Calculated properties

r2SCAN+rVV10 gives CaGeP2 in I-42d a ρ_calc of 3.20 g/cm³, a decomposition energy (negative if stable) of 95 meV atom⁻¹ and an energy of cohesion of 3.98 eV atom⁻¹.
Measurements on CuNaTe (P4/nmm) find a volume of 22.73 Å³/atom (diffraction). HSE gives CuNaTe in P4/nmm a cell volume per atom of 23.0 A^3/atom.
As measured, VS (P63/mmc) has a volume of 14.21 Å³/atom (diffraction). GGA-PBE gives vanadium monosulfide in I4₁md a cell volume per atom of 13.2 A^3/atom.
r²SCAN predicts that Fe₄PbS₇ in P1 has a total magnetic moment per atom of 0.00 μ_B/atom.
the Hubbard-I limit (on PBEsol, with multiplets scaled to measurement) predicts that SmGa3Al in I-4m2 has a 4f electron-addition energy relative to the Fermi level of 0.47 eV and a mean lanthanide oxidation state in the Hubbard-I limit of 3.
r2SCAN+rVV10 predicts that AlCaGeH in P4/nmm has an E_form of -0.55 eV atom⁻¹.
Experimentally, GeI2 (P-3m1) has a formation enthalpy of -92 kJ/mol, or -0.318 eV/atom (298 K). r2SCAN+D4 predicts that CdI2-type GeI2 in P-3m1 has an E_form of -0.31 eV atom⁻¹.
HSE gives Cr₂SbAsO₆ in P3̄ a theoretical smallest direct gap of 4.11 eV.
r²SCAN predicts that TlZn₂Sb₂ in I4/mmm has a ρ_calc of 7.25 g/cm³, a decomposition energy (negative if stable) of 34 meV atom⁻¹, an energy of cohesion of 2.07 eV atom⁻¹ and a DOS at EF of 0.25 per eV per atom.
r²SCAN gives Bi₃Lu₂La in P6₃/mcm a cell volume per atom of 33.0 A^3/atom.
r²SCAN gives Mn₃Sr₂As₂O₂ in I4/mmm a cell volume per atom of 17.7 A^3/atom.
r2SCAN+rVV10 gives orthorhombic perovskite potassium calcium fluoride a total magnetic moment per atom of 0.00 μ_B/atom.
an optimally tuned hybrid (PBE-based) gives sodium zinc antimonide in P6₃/mmc an optimally tuned short-range exact-exchange fraction of 26.6 % and a Wannier function spread (tuning orbital) of 4.48 Å².
In the lab, GdCl3 (P63/m) shows a density of 4.52 g/cm³. r2SCAN+rVV10 gives hexagonal gadolinium chloride a ρ_calc of 4.58 g/cm³, a decomposition energy (negative if stable) of -462 meV atom⁻¹ and an energy of cohesion of 4.75 eV atom⁻¹.
r2SCAN+rVV10 predicts that Ca4SbPO in I4mm has a ρ_calc of 3.31 g/cm³, a decomposition energy (negative if stable) of 7 meV atom⁻¹ and an energy of cohesion of 4.48 eV atom⁻¹.
r²SCAN gives TcVAcSrO₆ in P2₁/m a theoretical E_gap of 0.26 eV.
r²SCAN predicts that PaTh₂O₆ in Immm has a ρ_calc of 10.14 g/cm³, a decomposition energy (negative if stable) of 14 meV atom⁻¹ and an energy of cohesion of 7.98 eV atom⁻¹.
r²SCAN predicts that CeCrO2N in Pnma has a cell volume per atom of 11.3 A^3/atom.
r²SCAN gives ScAlB₂O₆ in R3̄ a total magnetic moment per atom of 0.00 μ_B/atom.
r²SCAN gives SnSe in P63mc a total magnetic moment per atom of 0.00 μ_B/atom.
a learned potential, harmonic, on a structure that the potential relaxed and DFT didn't predicts that MnHg₂TeO₆ in Pn3̄ has a lowest zone-center optical phonon frequency (MLIP, imaginary shown as negative) of -106 cm⁻¹, a highest Γ-point phonon frequency without LO-TO splitting (machine-learning potential) of 717 cm⁻¹, a lowest vibrational wavenumber among modes that double the unit cell (machine-learned force field, negative when imaginary) of -129 cm⁻¹, a wavenumber of the largest imaginary mode from a machine-learned force field (written as negative, 0 if absent) of -129 cm⁻¹ and a highest phonon frequency from a machine-learned interatomic potential of 720 cm⁻¹.
HSE predicts that Tl2WO4 in P-3m1 has a theoretical E_gap of 4.02 eV.
r²SCAN gives IrNiGdSi₂ in I4̄m2 a max. atomic moment of 7.09 μB, a magnetic polarization J of 1.15 T, a modulus of the electron spin polarization P(EF) of 17 % and a lowest energy among non-FM spin configurations, referenced to FM of 1 meV per magnetic atom.
r2SCAN+U predicts that SrMn3O4 in Pmmm has a max. atomic moment of 4.20 μB, a magnetic polarization J of 0.00 T and a lowest energy among non-FM spin configurations, referenced to FM of -95 meV per magnetic atom.